crystal & symmetry & system & expt. & method & remark & result \\
\hline
RbLaAu4O8 & I-4 & -3.6% biaxial strain in the (001) plane & - & DFT-PBEsol & - & volume 13.7 Å³/atom \\
rock-salt SnSe & Fm-3m & - & SnSe (Pnma): longitudinal speed of sound 2730 m/s (ultrasonic pulse echo), transverse speed of sound 1250 m/s, or 1.25 km/s (ultrasonic pulse echo); SnSe (orthorhombic distorted rock salt, Pnma): Debye temperature 188 K (300 K) & DFT-PBEsol & - & longitudinal wave speed c_L in a polycrystal 3.902 km/s; isotropic aggregate V_S 2.181 km/s; θ_D^el 242.9 K \\
Sb₂SeTe₂ & - & 2D form, +0.8% biaxial strain in its plane & - & DFT (LDA) & - & calculated VBM–CBM gap 0.73 eV \\
AlBN₂ & R3m & +2% biaxial strain in the (0001) plane, other dimensions held & - & DFT-r2SCAN & doubtful & hole effective mass (harmonic mean over directions) 0.620 m₀ \\
ZnO & F-43m & +3% biaxial strain in the (111) plane, other dimensions held & unstrained ZnO (zinc blende, F-43m): band gap 3.27 eV & GW (G0W0@PBE) & - & calculated minimum direct energy gap 1.408 eV \\
GaB₃N₂P₂ & Cm & - & - & r²SCAN+D3(BJ) & - & mean radius of the first coordination shell around the gallium site 1.909 Å \\
TiHfCN & P4/mmm & +2.25% biaxial strain in the (001) plane, other dimensions held & - & DFT-PBE & without LO-TO splitting & ω_max(Γ) 620 cm^-1 \\
Au₃Cu₃Sn₂ & Amm2 & +4.5% shear strain between [010] and [100] & - & DFT-PBEsol & - & average distance from each atom to its closest neighbor 2.653 Å; d_min(Sn–first shell) 2.719 Å; first-shell Sn bond distance (max.) 3.089 Å \\
Li₁₆Nb₂N₈O & R3̄ & -0.8% biaxial strain in the (0001) plane & - & HSE06@PBE & - & calculated minimum direct energy gap 4.664 eV \\
NbWTe₄ & Pmn2₁ & +1.2% biaxial strain in the (100) plane & - & PBE+D3(BJ) & - & volume 25.3 Å³/atom \\
W₃Ag₂ & Fmmm & +2.4% biaxial strain in the (100) plane & - & DFT-PBEsol & - & electronic density of states near the Fermi level (within about 0.2 eV) 0.543 states/eV per atom; strain energy 13.33 meV atom⁻¹; average in-plane stress (tensile positive) 5.596 GPa \\
cubic perovskite BaZrO₃ & - & +0.8% uniaxial strain along [111] & unstrained BaZrO3 (perovskite, Pm-3m): band gap 5.0 eV (powder, optical spectroscopy) & DFT (LDA) & - & calculated VBM–CBM gap 3.08 eV \\
Pb₂ZrTiO₆ & Pmm2 & - & PbZr0.5Ti0.5O3 (alloy): shear modulus 30 GPa (ceramic, sample possibly porous) & MACE-MPA-0 (machine-learned potential) & doubtful: it relaxed to a cell whose proportions differ from the given one's by over 8% & Hill shear modulus 24.03 GPa; isotropic Young's modulus in the Voigt–Reuss–Hill (VRH) scheme 64.02 GPa; Poisson's ratio (Voigt–Reuss–Hill average) 0.332; longitudinal wave speed c_L in a polycrystal 3.614 km/s; isotropic aggregate V_S 1.811 km/s; θ_D^el 246.8 K \\
alpha-BiFeO₃ & - & - & ordered moment 3.9 μB (for Fe, give or take 0.2, including the spin that spreads onto neighbouring oxygen, at 5 K, by inelastic neutron scattering, on a single crystal) & DFT-r2SCAN & - & largest atomic spin magnetic moment 3.973 μB \\
Li₂Zn₂AlSb & R3m & - & - & PET-OMAD-S (machine-learned potential) & - & volume 18.2 Å³/atom \\
Ag₂FBr & Amm2 & - & - & DFT-PBEsol & doubtful & electronic density of states near the Fermi level (within about 0.2 eV) 0.096 states/eV per atom \\
LiCo₃O₆ & C2/m & -2% biaxial strain in the (001) plane & - & vdW-DF-C09 & - & volume 9.4 Å³/atom \\
tetragonal SnO & - & - & volume 18.13 Å³/atom (296 K, diffraction) & PBE+D3(BJ) & - & volume 17.5 Å³/atom \\
BaGdMn2O5 & P4/mmm & - & - & PBE+U & - & volume 13.9 Å³/atom \\
ordered W₀.₅Mo₀.₅S₂ & R3m & +2% uniaxial strain along [11-20] & - & SevenNet-l3i5+D3(BJ) (machine-learned potential) & - & volume 17.5 Å³/atom \\
ScAlO₃ & R32 & - & ScAlO3 (Pnma): volume 9.30 Å³/atom (283 K, diffraction) & DFT-PBE & - & volume 10.3 Å³/atom \\
Mn₃PtZn₄ & Cmmm & - & - & SevenNet-l3i5 (machine-learned potential) & - & bulk modulus B_0 94 GPa \\
MgIn₂HfO₆ & P3̄m1 & +2.25% uniaxial strain along [11-20] & - & DFT-PBEsol & - & volume 12.7 Å³/atom \\
Bi2CdS4 & I-42d & - & - & PET-OMAD-S (machine-learned potential) & - & bulk modulus B_0 50 GPa \\
orthorhombic CrVO₄ & Cmcm & -1% uniaxial strain along [001] & - & PBE+U & - & magnetic moment 0.50 μ_B/atom \\
GeSi₂N₄ & Pm & -3% uniaxial strain along [100] & - & GFN1-xTB (tight binding) & - & conduction-band effective mass 0.88 m₀ \\
EuSnN₂ & P3m1 & -3% biaxial strain in the (10-10) plane & - & DFT-PBE & - & length of lattice vector c 5.849 Å; density ρ 6.915 g cm⁻³; average distance from each atom to its closest neighbor 2.156 Å; d_min(Eu–first shell) 2.307 Å; first-shell Eu bond distance (max.) 2.475 Å; strain component in the direction normal to (101̄0) 3.711 % \\
Cu2PdSn & Fm-3m & - & - & PET-OMat-S (machine-learned potential) & - & formation energy from the elements -0.15 eV per atom \\
CoRu₃ & P6̄m2 & on the lattice of CoCu3 & - & DFT-PBE & - & electronic density of states near the Fermi level (within about 0.2 eV) 1.101 states/eV per atom; Fermi-surface average of v_F 4.425 10⁵ m/s; spin polarization P close to the Fermi level -2.99 % \\
Li₂PdH₄ & I4/mmm & - & - & DFT-PBE & - & formation energy from the elements -0.30 eV per atom \\
TiMn₃O₆ & R3 & - & - & HSEsol & - & magnetic moment 0.30 μ_B/atom \\
zinc blende ZnTe & - & -0.8% biaxial strain in the (001) plane & - & DFT-PBEsol & - & strain energy 0.833 meV atom⁻¹; average in-plane stress (tensile positive) -0.551 GPa \\